{"formula": "ErCuPb", "sg": "#186", "xc": "r2SCAN", "ρ_calc [g/cm3]": 11.14, "ΔE vs. competing phases [meV/atom]": 29, "D(EF) [per eV per atom]": 0.12}
{"formula": "RbNbSBr4", "sg": "#5", "case": "(100) face", "xc": "r2SCAN", "surface energy per unit area [J m⁻²]": 0.04}
{"formula": "Y2GaTe", "sg": "#63", "xc": "r²SCAN+rVV10", "shear modulus μ [GPa]": 44, "Young's modulus E [GPa]": 109}
{"formula": "YPt5", "sg": "#191", "xc": "r2SCAN", "bulk modulus K [GPa]": 207}
{"formula": "ThNb2O7", "sg": "#63", "xc": "r2SCAN", "E_f [eV per atom]": -3.28}
{"formula": "monoclinic lanthanum tantalate", "experimental value": "electronic permittivity 4.63 (monoclinic P21/c, ceramic, 300 K, infrared reflectivity fit)", "xc": "HSE06", "high-frequency relative permittivity": 4.38, "frequency of the lowest Γ-point optical mode [cm⁻¹]": 41, "highest zone-centre vibrational frequency including the LO shift [cm⁻¹]": 880}
{"formula": "SrCuGa", "sg": "#198", "case": "(110) face", "xc": "r²SCAN+rVV10", "surface energy per unit area [J m⁻²]": 1.00}
{"formula": "Mn2Ge", "sg": "#194", "case": "(10-12) face", "xc": "r2SCAN", "surface energy per unit area [J m⁻²]": 1.17}
{"formula": "Tl4SrCl6", "sg": "#167", "xc": "a search for hops corrected in HSE06 (with a learned potential, which alone relaxed some or all structures)", "HSE06 migration energy for vacancy-mediated Cl diffusion along the most favorable pathway [eV]": 0.323}
{"formula": "UNb2O7", "sg": "#63", "case": "(111) face", "xc": "r2SCAN", "surface energy per unit area [J m⁻²]": 0.81}
{"formula": "Y3Pd7As4", "sg": "#12", "xc": "r2SCAN", "elongation ratio of the Wulff shape": 1, "ECS flatness": 1.05, "proportion of the equilibrium particle surface occupied by the dominant facet type [%]": 23, "surface energy weighted by Wulff facet area fractions [J m⁻²]": 1.132, "ΔEf (5 nm particle) [eV per atom]": -0.824, "Wulff crystal sphericity": 0.94}
{"formula": "HfZr2Si2", "sg": "#127", "xc": "r²SCAN+rVV10", "ρ_calc [g/cm3]": 7.55, "ΔE vs. competing phases [meV/atom]": -9, "atomisation energy per atom [eV per atom]": 6.59, "D(EF) [per eV per atom]": 0.73}